DFT results

[HISS] NpRu2Ge2 (space group I4/mmm): total magnetic moment per atom = 0.79 μ_B/atom
[optB88-vdW] CoMn (space group P3m1): total magnetic moment per atom = 0.48 μ_B/atom
[PBEsol+SOC] H8Ni3P2O12 (space group P21/c): total magnetic moment per atom = 0.24 μ_B/atom
[PBEsol+SOC] rock-salt plutonium bismuthide: total magnetic moment per atom = 2.38 μ_B/atom
[HSE12s] Ti2FePd9 (space group P4/mmm), applied [001]–[100] shear of +3%: total magnetic moment per atom = 0.39 μ_B/atom
[PBEsol] SmYCo (space group Immm), biaxial ε∥ = +1%, (100) plane (remark: doubtful): total magnetic moment per atom = 1.99 μ_B/atom
[BEEF-vdW] Pb4Fe3O8Cl (space group P4/mmm), at 3 GPa: total magnetic moment per atom = 0.72 μ_B/atom
[PBEsol] Ti2Ir2Co2MgGa (space group P-4m2): total magnetic moment per atom = 0.13 μ_B/atom
[PBEsol] Mn3NiAl4 (space group C2/m): total magnetic moment per atom = 0.65 μ_B/atom
[LDA] CrIr3 (space group Pm-3m), applied [110]–[001] shear of +2.25%: total magnetic moment per atom = 0.26 μ_B/atom
[PBEsol] rutile VO2 (space group P42/mnm), +1.2% shear strain between [110] and [001]: total magnetic moment per atom = 0.33 μ_B/atom
[HSE06] Sm2FeGe4 (space group Amm2): total magnetic moment per atom = 1.93 μ_B/atom
[sX-LDA] KRbU2O6 (space group Fm-3m), +3% strain applied along the [111] axis: total magnetic moment per atom = 0.20 μ_B/atom
[r2SCAN] RuIrCo4 (space group C2/m): total magnetic moment per atom = 1.59 μ_B/atom
[r2SCAN+SOC] L21 Co2FeAl: total magnetic moment per atom = 1.25 μ_B/atom [experiment: saturation moment per atom = 1.323 μB (L2_1 Heusler, partly disordered, SQUID magnetometry)]
[r2SCAN+rVV10] TiRu6Ge6 (space group P6/mmm), keeping the TiCo6Ge6 lattice: total magnetic moment per atom = 0.11 μ_B/atom
[LDA] Fe5Co4Pt (space group P4/mmm), [001] axis strained by +3.6%, remaining dimensions unchanged: total magnetic moment per atom = 2.08 μ_B/atom
[r2SCAN] Fe6In2SnSb (space group P-6m2), moments aligned ferromagnetically: total magnetic moment per atom = 1.56 μ_B/atom
[LDA] Pd2MnGa (space group Fm-3m): total magnetic moment per atom = 1.01 μ_B/atom
[r2SCAN] Ba3FeTa2O9 (space group P-3m1), biaxial ε∥ = +3%, (0001) plane: total magnetic moment per atom = 0.27 μ_B/atom
[LDA] L21 MnCo2Al, biaxial ε∥ = +1.6%, (110) plane: total magnetic moment per atom = 1.00 μ_B/atom [experiment: unstrained MnCo2Al (Fm-3m): saturation moment per atom = 1.01 μB (bulk)]
[SOGGA] MnFe2MgN (space group P4/mmm): total magnetic moment per atom = 0.81 μ_B/atom
[PBEsol] YTiBr6 (space group Fm-3m): total magnetic moment per atom = 0.12 μ_B/atom
[LDA] Sc2MnTeO8 (space group Cmmm), moments aligned ferromagnetically: total magnetic moment per atom = 0.25 μ_B/atom
[HSE12s] Ti2FeN (space group P63/mmc): total magnetic moment per atom = 0.31 μ_B/atom
[vdW-DF2] CsRb2RhO4 (space group I-4m2): total magnetic moment per atom = 0.25 μ_B/atom
[r2SCAN] MoReTe4 (space group P-6m2): total magnetic moment per atom = 0.16 μ_B/atom
[TM] HfPdMn (space group I4mm): total magnetic moment per atom = 0.00 μ_B/atom
[rev-vdW-DF2] Zr2WVS8 (space group Pmm2): total magnetic moment per atom = 0.09 μ_B/atom
[LDA] Ba2MnIn2O6 (space group R-3m): total magnetic moment per atom = 0.27 μ_B/atom
[AM05] FeB2 (space group P6/mmm), on the lattice of AlB2: total magnetic moment per atom = 0.91 μ_B/atom
[r2SCAN] magnesium manganese(III) oxide (MgMn2O4) (space group Fd-3m), keeping the MgNi2O4 lattice: total magnetic moment per atom = 1.14 μ_B/atom [experiment: unstrained MgMn2O4 (phase not stated): saturation moment per atom = 0.029 μB (4.2 K, approximate)]